DFT results

Cs2AgGaBr6 (space group P4/mmm); HSEsol; theoretical least direct gap 1.58 eV; density 4.95 g/cm³; energy above competing phases 70 meV/atom
Al1 K1 Te2 (space group Pna2$_1$); HSEsol; theoretical band gap 3.22 eV
K1 Li1 O5 Si2 (space group P2$_1$); DFT-HSE06; theoretical band gap 6.72 eV
O6 Sb1 Sn1 Tl1 (space group P4$_2$nm); r2SCAN+rVV10; bulk modulus 190 GPa
CuS2 (space group Pnnm); DFT-r2SCAN; volume 16.4 Å³/atom; vs lab value: CuS2 (P21): volume 15.50 Å³/atom (293 K, diffraction)
Al2 Mg1 Pd1 (space group Cmcm); DFT-r2SCAN; density 4.48 g/cm³; energy above competing phases 6 meV/atom; cohesive energy 3.79 eV/atom; states at Fermi level 0.28 per eV per atom
B6 O11 Sr2 (space group C2); DFT-PBE; net magnetic moment 0.00 μB/atom
As2 Bi1 Li3 Mn3 (space group P$\bar{6}$2m); DFT-r2SCAN; net magnetic moment 0.00 μB/atom
lithium selenoindate (LiInSe$_2$) (space group Pmc2$_1$), nonmagnetic calculation; DFT-r2SCAN; density 4.41 g/cm³; cohesive energy 3.31 eV/atom; vs lab value: LiInSe2 (orthorhombic, Pna21): density 4.47 g/cm³
C3 K2 Mg2 O9 (space group P6$_3$/mmc); r2SCAN+rVV10; theoretical band gap 4.48 eV
Cl5 Cs1 Sr2 (space group I4/mcm); r2SCAN+rVV10; density 3.41 g/cm³; cohesive energy 4.18 eV/atom
LiBO2 (space group I-42d), start: r²SCAN; G₀W₀@r2SCAN; least direct gap by G0W0 from r2SCAN 10.92 eV; excess of the least direct gap over the band gap by G0W0 from r2SCAN 0.07 eV; vs lab value: LiBO2 (P21/c): optical gap 7.56 eV (vacuum-UV transmission cutoff)
Ru3 Si5 Ti8 (space group I422); DFT-r2SCAN; formation energy -0.74 eV/atom
LuAuSi (space group P-6m2); DFT-r2SCAN; shear modulus 43 GPa; Young's modulus 111 GPa
Cl4 Cs2 F2 Te1 (space group I4/mmm); r2SCAN+rVV10; net magnetic moment 0.00 μB/atom
anti-Th3P4-type La$_4$Bi$_3$; DFT-r2SCAN; formation energy -1.12 eV/atom
Cs1 Cu1 Np1 S3 (space group Cmcm); DFT-r2SCAN; density 5.51 g/cm³; cohesive energy 4.53 eV/atom
Li1 O4 Rh1 Si1 (space group Imma), compare: mixture; PBEsol against the same mixture; energy in PBEsol above the mixture of its competing phases 1 meV per atom
ordered In$_{0.5}$Al$_{0.5}$F$_3$ (space group Imma); DFT-r2SCAN; formation energy -3.31 eV/atom
NaAu3Te2 (space group P-3m1); DFT-HSE06; volume 32.0 Å³/atom
BiSI (space group I41md); r2SCAN+rVV10; density 6.00 g/cm³; energy above competing phases 43 meV/atom; cohesive energy 2.82 eV/atom; vs lab value: BiSI (Pnma): density 6.87 g/cm³ (298 K, X-ray)
B4 Os5 Re2 (space group R$\bar{3}$m); DFT-r2SCAN; formation energy -0.21 eV/atom
H4 P4 Ru1 (space group C222$_1$); DFT-HSE06; theoretical band gap 2.79 eV
As3 La1 Ni5 (space group Cmcm); DFT-r2SCAN; volume 14.8 Å³/atom; vs lab value: As3 La1 Ni5 (Pnma): volume 14.85 Å³/atom (diffraction)